compound & space group & system & theory & remark & result & expt. \\
\hline
monoclinic BaNCOCl & No. 11 & - & GGA-PBEsol & doubtful & hole mass (harmonic mean over directions) 5.151 m_e & - \\
Pb4S2SeTe & Pm & - & optB88-vdW & - & volume 32.0 Å³ per atom & - \\
zinc-blende cadmium sulphide & No. 216 & -0.75% equibiaxial strain in (111) & PBEsol0 & - & computed smallest direct gap 2.678 eV & unstrained CdS (sphalerite, F-43m): band gap 2.42 eV (298 K) \\
trigonal YAlN2 (yttrium aluminum nitride) & No. 156 & -0.8% equibiaxial strain in (0001) & GGA-PBE & - & hole mass (harmonic mean over directions) 1.442 m_e & - \\
orthorhombic HfWN2 (hafnium tungsten nitride) & No. 25 & - & RPBE & doubtful: it includes the strain energy of another functional's geometry & energy relative to the P-6m2 order with 25% unlike pairs -64.16 meV/atom & - \\
tetragonal GeSiO4 & No. 82 & - & PBE0@PBE & - & computed smallest direct gap 7.636 eV & - \\
cubic LaAlO3 & Pm-3m & -1% biaxial strain in the (111) plane & PBE+D4 & - & volume 10.7 Å³ per atom & unstrained LaAlO3 (Pm-3m): volume 11.08 Å³/atom (diffraction) \\
tetragonal PTO & - & under uniaxial strain of -0.75% in the [110] direction & GGA-PBE & - & volume 14.1 Å³ per atom & unstrained PbTiO3 (P4mm): volume 12.63 Å³/atom (diffraction) \\
SrCaTi2O6 & P4/mmm & at 8 GPa & HSE & - & computed smallest direct gap 3.779 eV & - \\
monoclinic MgSc6HfO12 (magnesium scandium hafnium oxide) & No. 5 & - & GGA-PBE & - & shortest distance from Mg to its first shell of neighbours 2.139 Å; longest distance from Mg to its first shell of neighbours 2.348 Å & - \\
tetragonal HfNiGe (hafnium nickel germanide) & No. 129 & - & TPSS & - & computed band gap 0.00 eV & - \\
Sb4S3Te3 & R3m & - & MACE-MPA-0+D3(BJ) (machine-learned potential) & - & elastic constant C44 23.54 GPa; Poisson's ratio (Hill average) 0.278 & - \\
hexagonal potassium bismuthide & No. 194 & at the lattice parameters of K3Sb & PBE0 & - & computed band gap 1.20 eV & - \\
trigonal HfSnS4 (hafnium tin sulfide) & No. 164 & - & DFT-LDA & - & mean electron effective mass 0.42 electron masses & - \\
W2TeO9 & Cmmm & -1.2% uniaxial strain along [001] & PET-OMat-S (machine-learned potential) & - & volume 15.2 Å³ per atom & - \\
SnGeSeTe & - & 2D slab, uniaxial ΔL/L_0 = +1.6% along the in-plane direction orthogonal to a shortest lattice vector & rSCAN & doubtful & electron affinity 3.25 eV & - \\
trigonal Ru-Rh-Co compound RuRhCo2 & No. 156 & - & SevenNet-l3i5 (machine-learned potential) & - & volume 12.7 Å³ per atom & - \\
Pb2SbNbO6 & Amm2 & +2.4% biaxial strain in the (001) plane, other dimensions held & SevenNet-0 (machine-learned potential) & - & energy relative to the unstrained cell 10.71 meV/atom; mean in-plane stress, positive in tension 4.060 GPa & - \\
monoclinic Ti2PtNiSi4 (titanium platinum nickel silicide) & No. 6 & - & DFT-LDA & - & volume 14.2 Å³ per atom & - \\
tetragonal NbP (niobium phosphide) & No. 109 & +2.25% equibiaxial strain in (001) & GGA-PBE & - & volume 16.4 Å³ per atom & - \\
ZrSnO4 & Pc & - & HSE & - & computed band gap 4.76 eV & - \\
hexagonal AlTlCO & No. 186 & - & MACE-MPA-0 (machine-learned potential) & doubtful: the cell is unstable against strain in DFT & elastic constant C11 151.9 GPa; elastic constant C12 154.8 GPa; elastic constant C13 76.68 GPa; elastic constant C33 240.2 GPa; elastic constant C44 9.49 GPa & - \\
orthorhombic OsFe3B8 (osmium iron boride) & No. 38 & - & DFT-LDA & - & density 7.934 g/cm³; mean distance to the nearest neighbour 1.859 Å; lattice constant a 4.435 Å; lattice constant b 5.516 Å; lattice constant c 7.600 Å; mean distance from the Fe site to its 8 nearest neighbours 2.067 Å & - \\
orthorhombic Ag-In-Sn compound Ag6InSn & No. 25 & - & PET-OMat-S (machine-learned potential) & without LO-TO splitting & highest zone-center phonon frequency 168 cm⁻¹ & - \\